Calculated properties

Formula & Symmetry & Functional & Result & experiment \\
\hline
La$_2$GaGe$_2$ (lanthanum gallium germanide) & Immm & DFT (r2SCAN) & maximum local moment m$_{max}$ 0.05 μ_B; magnetic polarization J 0.03 T; Fermi-level spin polarization magnitude 20 %; energy gain of the FM state over the most stable alternative spin configuration 1 meV per magnetic atom & - \\
K4H3(BH4) & R3m & r2SCAN+rVV10 & theoretical band gap E$_g$ 3.94 eV & - \\
Rb$_3$I$_2$ (rubidium iodide) & R32 & rev-vdW-DF2 & E$_{form}$ -1.14 eV atom⁻¹ & - \\
rock-salt yttrium mononitride & Fm$\bar{3}$m & TASK & TASK-calculated energy separation between the lowest direct gap and the fundamental gap 0.42 eV & - \\
C15 ThOs$_2$ & - & DFT (r2SCAN) & D$_{calc}$ 17.87 g cm⁻³; decomposition energy (negative if stable) 9 meV per atom; atomization energy per atom 7.64 eV atom⁻¹; density of states at the Fermi level 0.77 per eV per atom & - \\
Ti3RhN & Cmcm & DFT (PBEsol) & D$_{calc}$ 6.61 g cm⁻³; density of states at the Fermi level 0.53 per eV per atom & - \\
Ba$_2$HfSnO$_6$ (barium hafnium tin oxide) & Fm$\bar{3}$m & HSEsol & theoretical band gap E$_g$ 6.14 eV & - \\
UMoC$_2$ (uranium molybdenum carbide) & Pnma & DFT (PBE) & total magnetic moment per atom 0.00 Bohr magnetons per atom & - \\
Ca3Mn2N2F4 & Immm & hybrid DFT (HSE06) & total magnetic moment per atom 0.00 Bohr magnetons per atom & - \\
GdCoO3 & Pnma & DFT (PBE) & maximum local moment m$_{max}$ 6.78 μ_B; magnetic polarization J 0.00 T; energy gain of the FM state over the most stable alternative spin configuration -2 meV per magnetic atom & - \\
KAgF6 & R-3 & DFT (r2SCAN) & theoretical band gap E$_g$ 1.96 eV & - \\
smithsonite (zinc carbonate) & R$\bar{3}$c & GW (G0W0@r2SCAN) & theoretical band gap E$_g$ 6.93 eV & - \\
CoB2O4 & Pc & r2SCAN+U & D$_{calc}$ 4.06 g cm⁻³ & - \\
Ba$_2$LuUO$_6$ (barium lutetium uranium oxide) & Fm$\bar{3}$m & DFT (PBE) & theoretical smallest direct band-gap energy E$_g$,dir 0.94 eV & - \\
Cs2K2P2O7 & Cm & DFT (r2SCAN) & D$_{calc}$ 3.76 g cm⁻³; atomization energy per atom 4.64 eV atom⁻¹ & - \\
MoSi (molybdenum silicide) & P2$_1$3 & DFT (r2SCAN) & D$_{calc}$ 7.19 g cm⁻³; decomposition energy (negative if stable) 107 meV per atom; atomization energy per atom 5.47 eV atom⁻¹; density of states at the Fermi level 0.61 per eV per atom & - \\
L21 GdAg$_2$In & - & DFT (r2SCAN) & volume per atom 21.4 A^3/atom & volume = 21.12 Å³/atom (diffraction) \\
K$_2$CrTcO$_6$ (potassium chromium technetium oxide) & Fm$\bar{3}$m & DFT (r2SCAN) & magnetic polarization J 0.00 T; Fermi-level spin polarization magnitude 0.0 % & - \\
Li$_2$WO$_4$ (lithium tungsten oxide) & C2 & DFT (r2SCAN) & E$_{form}$ -2.38 eV atom⁻¹ & Li2WO4 (R-3): formation enthalpy = -1603 kJ/mol \\
Cs$_3$NaPb$_8$O$_{18}$ (cesium sodium lead oxide) & R$\bar{3}$m & r2SCAN+rVV10 & volume per atom 20.6 A^3/atom & - \\
(NH$_4$)$_2$(Br$_3$)Br & P$\bar{4}$2m & DFT (r2SCAN) & electronic part of the relative permittivity at the r²SCAN level 3.47 & - \\
LuRh$_4$Zn$_3$ intermetallic & Cmmm & DFT (r2SCAN) & D$_{calc}$ 11.20 g cm⁻³; decomposition energy (negative if stable) -7 meV per atom; atomization energy per atom 4.41 eV atom⁻¹; density of states at the Fermi level 0.46 per eV per atom & - \\
TlMgCl$_3$ (thallium magnesium chloride) & Pnma & DFT (r2SCAN) & volume per atom 24.6 A^3/atom & - \\
CaPt$_3$Be$_2$ intermetallic & P6/mmm & DFT (r2SCAN) & theoretical band gap E$_g$ 0.00 eV & - \\